First-principles data

Calculations on a nanosheet of SnGeSSe in Pmc2₁ (1 ML) with LDA (remark: doubtful) yield an ionization potential of 4.8 eV. With HSE06@PBE, we obtain for the (001) surface of α-cristobalite SiO2 in P41212 (10.6 Å film) an ionization potential of 9.5 eV. Measurements on SiO2 (amorphous) find an ionisation energy of 9.4 eV. Calculations on In₄GaP₄As(010) surface in Cm (film 8.2 angstroms in thickness) with SCAN yield an ionization potential of 5.4 eV. Calculations on Cs₂LiVS₄(100) surface in Fddd (film 5.8 angstroms in thickness) with revPBE yield an ionization potential of 3.5 eV. With LDA, we obtain for a nanosheet of Bi₃SbTeSe₅ an ionization potential of 5.8 eV. With HSE06, we obtain for Ge₂Sb₂Te₅(010) surface in Cm (film 12.2 angstroms in thickness) an ionization potential of 4.8 eV. With PBEsol, we obtain for Sn₂GeSi(112̄0) surface in R3m (6.4-Å-thick slab passivated with hydrogen) an ionization potential of 4.7 eV. Calculations on β-Ge₃N₄(0001) surface in P6₃/m (film 6.2 angstroms in thickness) with HSE06@PBE yield an ionization potential of 7.0 eV. With HSE06, we obtain for the (110) surface of MgGeAs2 in I-42d (8.4 Å film) an ionization potential of 5.6 eV. With PBE, we obtain for orthorhombic ZnSiN₂(100) surface in Pna2₁ (film 7.9 angstroms in thickness) an ionization potential of 5.6 eV. Calculations on Hg₂SeTe(112̄0) surface in P3m1 (film 6.6 angstroms in thickness) with LDA yield an ionization potential of 5.5 eV. Calculations on NaGaSe₂(101) surface in I4/mcm (film 4.9 angstroms in thickness) with PBE0@PBE yield an ionization potential of 5.4 eV. With r2SCAN, we obtain for the (001) surface of AgO4I in I41/a (5.8 Å film) an ionization potential of 7.3 eV. Calculations on Ge₃SSeTe(010) surface in Cm (film 7.9 angstroms in thickness) with SCAN yield an ionization potential of 5.0 eV. With r2SCAN+D3(BJ), we obtain for a nanosheet of CdI2-type MgI₂ in P3̄m1 (3 layers thick) an ionization potential of 6.7 eV. Calculations on the neutral S vacancy in a sheet of Ga₂SeS (32-atom simulation cell) with PBE+D3 yield an ionization potential of 5.6 eV. Calculations on NaSbSeTe(112̄0) surface in R3m (film 4.2 angstroms in thickness) with PBEsol yield an ionization potential of 4.5 eV. Calculations on GaAlO₃(0001) surface in R3̄ (film 4.5 angstroms in thickness) with PBE+D4 yield an ionization potential of 6.0 eV. Calculations on monoclinic LiYO₂(010) surface (film 15.2 angstroms in thickness) with PBEsol yield an ionization potential of 4.6 eV. With rev-vdW-DF2, we obtain for InAlBi₂(112̄0) surface in R3̄m (film 4.3 angstroms in thickness) an ionization potential of 4.5 eV. Calculations on Mg₄PBr₅(101̄0) surface in P6̄2m (film 20.4 angstroms in thickness) with revPBE+D3(BJ) yield an ionization potential of 5.7 eV. With LDA, we obtain for a nanosheet of InSbSeTe₂ in R3m (1 ML) (remark: doubtful) an ionization potential of 5.5 eV. With WC, we obtain for MgZnO₂(112̄0) surface in P3m1 (film 9.8 angstroms in thickness) an ionization potential of 5.8 eV. With vdW-DF-C09, we obtain for a nanosheet of Sb₄S₃Te₃ in Cm (2 layers thick) (remark: doubtful) an ionization potential of 4.5 eV. With PBE+D3, we obtain for S at the Se position in a sheet of Al₂TeSe (1/12 substitution) (remark: doubtful) an ionization potential of 5.4 eV. With rev-vdW-DF2, we obtain for a nanosheet of BN in P6̄m2 (3 layers thick) an ionization potential of 6.0 eV. With HSE06@PBE, we obtain for a sheet of 3R-MoS2 in R3m (3 layers) (remark: doubtful) an ionization potential of 5.4 eV. Experimentally, MoS2 (2H monolayer, P63/mmc) has an ionisation energy of 6.02 eV (monolayer, UPS). Calculations on Si-III(110) surface (9.3-Å-thick slab passivated with hydrogen) with WC yield an ionization potential of 4.5 eV. Calculations on InAl₂P₃(100) surface in Cmc2₁ (film 12.0 angstroms in thickness) with PBE+D3(BJ) yield an ionization potential of 5.7 eV. Calculations on a nanosheet of Ge₂Sc₂S₅ in P3̄m1 (1 ML) with PBE yield an ionization potential of 6.0 eV. With r2SCAN, we obtain for a nanosheet of Pb₂Ge₆S₃Se₅ an ionization potential of 5.1 eV. Calculations on a nanosheet of β-GaS (2 layers thick) with HSE06@PBE yield an ionization potential of 6.4 eV. Experimentally, GaS (P63/mmc) has an ionisation energy of 6.5 eV.